Simulation summary

| compound | space group | case | functional | remark | calculated minimum direct band gap [eV] | experiment |
|---|---|---|---|---|---|---|
| PbLi2GeS4 | I-42m | on the r2SCAN structure | an optimally tuned hybrid with spin-orbit coupling | - | 2.49 | - |
| rock-salt RbH | Fm-3m | - | RPBE | - | 3.19 | optical gap 4.91 eV (at an unstated temperature, by optical transmission) |
| defect chalcopyrite Ga2HgSe4 | - | - | HSEsol | - | 1.85 | smallest direct gap 1.95 eV (thiogallate, 300 K, optical) |
| SrLiBO3 | P2_1/c | - | rev-vdW-DF2 | - | 4.74 | - |
| LuPrSe3 | Cmcm | on the r2SCAN+rVV10 structure | an optimally tuned hybrid | 4f levels left out | 1.94 | - |
| TaCl4 | C2/m | - | DFT-HSE06 | - | 2.29 | - |
| MoNa3O4Cl | P4/nmm | on the r2SCAN structure | HSE06 with spin-orbit coupling | - | 5.91 | - |
| VCuRb2S4 | Fddd | on the r2SCAN+rVV10 structure | PBE0 | - | 3.32 | - |
| antifluorite Rb2O | - | - | vdW-DF-cx | - | 2.21 | - |
| orthorhombic PdS2 | Pbca | on the r2SCAN structure | CAM-B3LYP | - | 4.81 | - |
| InBa2SbSe5 | Cmc2_1 | on the r2SCAN+rVV10 structure | DD-r2SCANH with spin-orbit coupling | - | 2.23 | - |
| zinc-blende InAs | F-43m | on the r2SCAN+rVV10 structure | DFT-HSE06 | - | 0.43 | band gap 0.36 eV (cubic, 300 K) |
| α-FeP4 | P2_1/c | on the r2SCAN structure | evGW0 | - | 1.26 | band gap 0.32 eV (monoclinic, 300 K, thermal gap, twice the resistivity activation energy, resistivity vs temperature) |
| Hg3AsS4Cl | P6_3mc | on the r2SCAN structure | HLE17 | - | 2.34 | - |
| wolframite-type WMnO4 | - | - | PBE0 | - | 4.39 | - |
| B2 CsI | - | - | BEEF-vdW | - | 3.86 | band gap 6.2 eV |
| HoVO4 | I41/amd | - | r2SCAN+D3 | 4f levels left out | 3.34 | band gap 3.79 eV (optical absorption) |
| CdTbCsSe3 | Cmcm | on the r2SCAN+rVV10 structure | PBEsol-1/2 | 4f levels left out | 3.47 | band gap 2.6 eV (single crystal, (001) face) |
| Cs2CuNbSe4 | Fddd | on the r2SCAN+rVV10 structure | DD-r2SCANH with spin-orbit coupling | - | 3.56 | - |
| rock-salt CaS | Fm-3m | - | PBE0 | - | 5.04 | smallest direct gap 5.34 eV (NaCl structure, 2 K, at X) |
| chalcopyrite FeAgSe2 | I-42d | on the r2SCAN structure | HISS | - | 2.20 | - |
| Cu4O3 | I4_1/amd | - | r2SCAN+D4 | - | 0.72 | Cu4O3 (paramelaconite, I41/amd): smallest direct gap 1.37 eV (film, 300 K, UV-Vis-NIR transmission and reflectance) |
| wurtzite ZnO | P63mc | - | r2SCAN+D3 | - | 1.25 | band gap 3.4 eV (298 K) |
| Bi3TeO9B | P6_3 | - | DFT-HSE06 | - | 4.23 | - |